First-principles data

crystal & space group & system & theory & remark & result & experiment \\
\hline
Ba2LaNbO6 & R-3 & - & PET-OMAD-S (machine-learned potential) & - & volume per atom 16 Å3/atom & Ba2LaNbO6 (C2/m): volume 16.10 Å³/atom (diffraction) \\
Au2AgNiIn2 & C2 & - & HSE06 & - & theoretical band gap 0.0 eV & - \\
LaGa3Al & I4mm & - & OFR2 & - & density of states within about 0.2 eV of the Fermi energy 0.351 states/eV per atom & - \\
rock-salt CaO & Fm-3m & +5.4% shear strain between [110] and [001] & PET-OMat-S+D3(BJ) (machine-learned potential) & - & strain energy Es 9.005 meV atom⁻¹; shear stress 3.932 GPa & - \\
ErPdCu4 & F-43m & - & r²SCAN & - & density of states within about 0.2 eV of the Fermi energy 1.682 states/eV per atom; near-EF spin polarization -66.26 %; maximum local spin moment 2.782 Bohr magnetons & - \\
RhCuTe4 & P2/m & at p = 4 GPa & r²SCAN & without LO-TO splitting & highest-frequency Γ mode without LO–TO splitting 227 1/cm & - \\
Na3AuSe2 & R-3c & - & HSE06 & doubtful: it includes the strain energy of another functional's geometry & formation energy per atom -1.0 eV per atom & - \\
tetragonal zircon BiVO4 & I41/amd & +1.5% biaxial strain in the (001) plane & vdW-DF-cx & without LO-TO splitting & highest-frequency Γ mode without LO–TO splitting 845 1/cm & unstrained BiVO4 (I41/amd): highest zone-centre phonon 858 cm⁻¹ (Raman) \\
Ni2AuAg & Fm-3m & - & PBEsol+SOC & - & net magnetization 0.1 μB per atom & - \\
ordered In0.25Ga0.5Al0.25Sb & I-4 & +2% [110] uniaxial strain & PBEsol & - & lowest zone-center optical phonon frequency (negative if imaginary) 48.65 1/cm & - \\
ZrAu4 & I4/m & - & r²SCAN & - & volume per atom 18 Å3/atom & - \\
K2BaTa2O7 & I4/mmm & - & HSE06 & - & lowest zone-center optical phonon frequency (negative if imaginary) 69.84 1/cm & - \\